Calculated properties

tetragonal NbP (I41md, tetragonal) by DFT (r2SCAN) -> average linear thermal expansion coefficient at 300 K 5.5 ppm/K, mean CLTE, 300 K to 1000 K 6.2 ppm/K, direction-averaged linear thermal expansivity at 300 K from a full quasi-harmonic calculation 5.6 ppm/K, Gruneisen constant at 300 K 1.41, thermal pressure coefficient γ_V at 300 K 3.1 MPa/K, ΔV_ZP/V_static 0.40 % of volume
orthorhombic Ti2GeSi3 (Pmmn, orthorhombic) by DFT (r2SCAN) -> average linear thermal expansion coefficient at 300 K 9.6 ppm/K, mean CLTE, 300 K to 1000 K 10.7 ppm/K, direction-averaged linear thermal expansivity at 300 K from a full quasi-harmonic calculation 10.0 ppm/K, Gruneisen constant at 300 K 1.41, thermal pressure coefficient γ_V at 300 K 3.5 MPa/K, ΔV_ZP/V_static 0.64 % of volume
rock-salt TaC (Fm-3m) by DFT (r2SCAN) -> average linear thermal expansion coefficient at 300 K 6.0 ppm/K, mean CLTE, 300 K to 1000 K 7.1 ppm/K, direction-averaged linear thermal expansivity at 300 K from a full quasi-harmonic calculation 6.2 ppm/K, Gruneisen constant at 300 K 2.14, thermal pressure coefficient γ_V at 300 K 6.0 MPa/K, ΔV_ZP/V_static 0.52 % of volume; vs measured: linear thermal expansion coefficient 6.3 10⁻⁶/K (mean)
monoclinic BaSF (C2/m, monoclinic) by DFT (r2SCAN) -> average linear thermal expansion coefficient at 300 K 17.8 ppm/K, direction-averaged linear thermal expansivity at 300 K from a full quasi-harmonic calculation 19.7 ppm/K, Gruneisen constant at 300 K 1.46, thermal pressure coefficient γ_V at 300 K 2.4 MPa/K, ΔV_ZP/V_static 0.65 % of volume, average atomic volume at 300 K 23.22 Å³/atom; vs measured: volume 22.68 Å³/atom (293 K, diffraction)
monoclinic Gd5Ru2O12 (C2/m, monoclinic) by DFT (r2SCAN) -> average linear thermal expansion coefficient at 300 K 6.5 ppm/K, mean CLTE, 300 K to 1000 K 7.6 ppm/K, direction-averaged linear thermal expansivity at 300 K from a full quasi-harmonic calculation 6.7 ppm/K, Gruneisen constant at 300 K 1.28, thermal pressure coefficient γ_V at 300 K 3.1 MPa/K, ΔV_ZP/V_static 0.58 % of volume
HfNi2Si2 (I4/mmm) by DFT (r2SCAN) -> average linear thermal expansion coefficient at 300 K 9.0 ppm/K, mean CLTE, 300 K to 1000 K 9.8 ppm/K, direction-averaged linear thermal expansivity at 300 K from a full quasi-harmonic calculation 9.5 ppm/K, Gruneisen constant at 300 K 1.84, thermal pressure coefficient γ_V at 300 K 5.0 MPa/K, ΔV_ZP/V_static 0.51 % of volume
YCoGe2 (Cmcm) by DFT (r2SCAN) -> average linear thermal expansion coefficient at 300 K 10.5 ppm/K, mean CLTE, 300 K to 1000 K 11.0 ppm/K, direction-averaged linear thermal expansivity at 300 K from a full quasi-harmonic calculation 11.0 ppm/K, electronic thermal expansion coefficient α_el 0.1 ppm/K, Gruneisen constant at 300 K 1.56, thermal pressure coefficient γ_V at 300 K 3.5 MPa/K
rhombohedral CdInPS (R3m, rhombohedral) by r²SCAN+rVV10 -> average linear thermal expansion coefficient at 300 K 4.4 ppm/K, mean CLTE, 300 K to 1000 K 5.1 ppm/K, direction-averaged linear thermal expansivity at 300 K from a full quasi-harmonic calculation 4.5 ppm/K, Gruneisen constant at 300 K 0.58, thermal pressure coefficient γ_V at 300 K 0.86 MPa/K, ΔV_ZP/V_static 0.40 % of volume
chalcopyrite CdGeAs2 (I-42d, tetragonal) by r²SCAN+rVV10 -> average linear thermal expansion coefficient at 300 K 6.1 ppm/K, mean CLTE, 300 K to 1000 K 6.6 ppm/K, direction-averaged linear thermal expansivity at 300 K from a full quasi-harmonic calculation 6.3 ppm/K, Gruneisen constant at 300 K 0.74, thermal pressure coefficient γ_V at 300 K 1.2 MPa/K, ΔV_ZP/V_static 0.35 % of volume
orthorhombic GdAlO3 by DFT (r2SCAN) -> average linear thermal expansion coefficient at 300 K 6.6 ppm/K, mean CLTE, 300 K to 1000 K 8.3 ppm/K, direction-averaged linear thermal expansivity at 300 K from a full quasi-harmonic calculation 6.8 ppm/K, Gruneisen constant at 300 K 1.33, thermal pressure coefficient γ_V at 300 K 3.9 MPa/K, ΔV_ZP/V_static 0.81 % of volume
A15 Ta3Sn by DFT (r2SCAN) -> average linear thermal expansion coefficient at 300 K 7.1 ppm/K, mean CLTE, 300 K to 1000 K 7.3 ppm/K, direction-averaged linear thermal expansivity at 300 K from a full quasi-harmonic calculation 7.4 ppm/K, Gruneisen constant at 300 K 1.82, thermal pressure coefficient γ_V at 300 K 4.0 MPa/K, ΔV_ZP/V_static 0.19 % of volume
cubic Ni2Sc2O7 (Fd-3m, cubic) by r²SCAN+U -> average linear thermal expansion coefficient at 300 K 7.5 ppm/K, mean CLTE, 300 K to 1000 K 9.3 ppm/K, direction-averaged linear thermal expansivity at 300 K from a full quasi-harmonic calculation 7.8 ppm/K, Gruneisen constant at 300 K 1.67, thermal pressure coefficient γ_V at 300 K 5.1 MPa/K, ΔV_ZP/V_static 0.87 % of volume
cubic Ti3AlC4 (Pm-3m, cubic) by DFT (r2SCAN) -> average linear thermal expansion coefficient at 300 K 7.3 ppm/K, mean CLTE, 300 K to 1000 K 9.0 ppm/K, direction-averaged linear thermal expansivity at 300 K from a full quasi-harmonic calculation 7.5 ppm/K, Gruneisen constant at 300 K 1.76, thermal pressure coefficient γ_V at 300 K 5.2 MPa/K, ΔV_ZP/V_static 0.83 % of volume
1T-HfS2 (P-3m1) by r²SCAN+rVV10 -> average linear thermal expansion coefficient at 300 K 12.1 ppm/K, direction-averaged linear thermal expansivity at 300 K from a full quasi-harmonic calculation 13.5 ppm/K, Gruneisen constant at 300 K 0.62, thermal pressure coefficient γ_V at 300 K 1.0 MPa/K, ΔV_ZP/V_static 0.44 % of volume, average atomic volume at 300 K 22.65 Å³/atom
hexagonal CaHg2 (P6/mmm, hexagonal) by DFT (r2SCAN) -> average linear thermal expansion coefficient at 300 K 28.0 ppm/K, direction-averaged linear thermal expansivity at 300 K from a full quasi-harmonic calculation 36.0 ppm/K, electronic thermal expansion coefficient α_el 0.1 ppm/K, Gruneisen constant at 300 K 2.15, thermal pressure coefficient γ_V at 300 K 3.5 MPa/K, ΔV_ZP/V_static 0.51 % of volume
antiperovskite Ti3InC (Pm-3m) by DFT (r2SCAN) -> average linear thermal expansion coefficient at 300 K 7.1 ppm/K, mean CLTE, 300 K to 1000 K 8.2 ppm/K, direction-averaged linear thermal expansivity at 300 K from a full quasi-harmonic calculation 7.3 ppm/K, electronic thermal expansion coefficient α_el 0.2 ppm/K, Gruneisen constant at 300 K 1.39, thermal pressure coefficient γ_V at 300 K 3.3 MPa/K
spinel CdIn2S4 by DFT (r2SCAN) -> average linear thermal expansion coefficient at 300 K 8.5 ppm/K, mean CLTE, 300 K to 1000 K 9.2 ppm/K, direction-averaged linear thermal expansivity at 300 K from a full quasi-harmonic calculation 8.9 ppm/K, Gruneisen constant at 300 K 1.13, thermal pressure coefficient γ_V at 300 K 1.9 MPa/K, ΔV_ZP/V_static 0.45 % of volume; vs measured: linear thermal expansion coefficient 8.4 10⁻⁶/K (spinel, 298 K)
InAlP2 (I-42d) by DFT (r2SCAN) -> average linear thermal expansion coefficient at 300 K 4.3 ppm/K, mean CLTE, 300 K to 1000 K 5.1 ppm/K, direction-averaged linear thermal expansivity at 300 K from a full quasi-harmonic calculation 4.3 ppm/K, Gruneisen constant at 300 K 0.64, thermal pressure coefficient γ_V at 300 K 1.0 MPa/K, ΔV_ZP/V_static 0.45 % of volume
monoclinic CuAlSeS (Cc, monoclinic) by DFT (r2SCAN) -> average linear thermal expansion coefficient at 300 K 8.7 ppm/K, mean CLTE, 300 K to 1000 K 9.5 ppm/K, direction-averaged linear thermal expansivity at 300 K from a full quasi-harmonic calculation 9.0 ppm/K, Gruneisen constant at 300 K 1.09, thermal pressure coefficient γ_V at 300 K 2.0 MPa/K, ΔV_ZP/V_static 0.55 % of volume
cubic Sr6ZrO8 (Fm-3m, cubic) by DFT (r2SCAN) -> average linear thermal expansion coefficient at 300 K 10.8 ppm/K, mean CLTE, 300 K to 1000 K 11.8 ppm/K, direction-averaged linear thermal expansivity at 300 K from a full quasi-harmonic calculation 11.4 ppm/K, Gruneisen constant at 300 K 1.44, thermal pressure coefficient γ_V at 300 K 2.9 MPa/K, ΔV_ZP/V_static 0.64 % of volume
monoclinic La2SiO5 (P21/c, monoclinic) by DFT (r2SCAN) -> average linear thermal expansion coefficient at 300 K 5.8 ppm/K, mean CLTE, 300 K to 1000 K 6.7 ppm/K, direction-averaged linear thermal expansivity at 300 K from a full quasi-harmonic calculation 5.9 ppm/K, Gruneisen constant at 300 K 0.68, thermal pressure coefficient γ_V at 300 K 1.4 MPa/K, ΔV_ZP/V_static 0.52 % of volume
hexagonal IrAl3 (P63/mmc, hexagonal) by DFT (r2SCAN) -> average linear thermal expansion coefficient at 300 K 8.5 ppm/K, mean CLTE, 300 K to 1000 K 9.3 ppm/K, direction-averaged linear thermal expansivity at 300 K from a full quasi-harmonic calculation 8.9 ppm/K, Gruneisen constant at 300 K 1.73, thermal pressure coefficient γ_V at 300 K 4.1 MPa/K, ΔV_ZP/V_static 0.49 % of volume
cubic Pd3TlH (Pm-3m, cubic) by DFT (r2SCAN) -> average linear thermal expansion coefficient at 300 K 25.0 ppm/K, direction-averaged linear thermal expansivity at 300 K from a full quasi-harmonic calculation 35.0 ppm/K, Gruneisen constant at 300 K 3.78, thermal pressure coefficient γ_V at 300 K 10.5 MPa/K, ΔV_ZP/V_static 1.18 % of volume, average atomic volume at 300 K 14.07 Å³/atom
cubic WMo3 (Fm-3m, cubic) by DFT (r2SCAN) -> average linear thermal expansion coefficient at 300 K 4.8 ppm/K, mean CLTE, 300 K to 1000 K 5.1 ppm/K, direction-averaged linear thermal expansivity at 300 K from a full quasi-harmonic calculation 5.0 ppm/K, Gruneisen constant at 300 K 1.65, thermal pressure coefficient γ_V at 300 K 4.1 MPa/K, ΔV_ZP/V_static 0.22 % of volume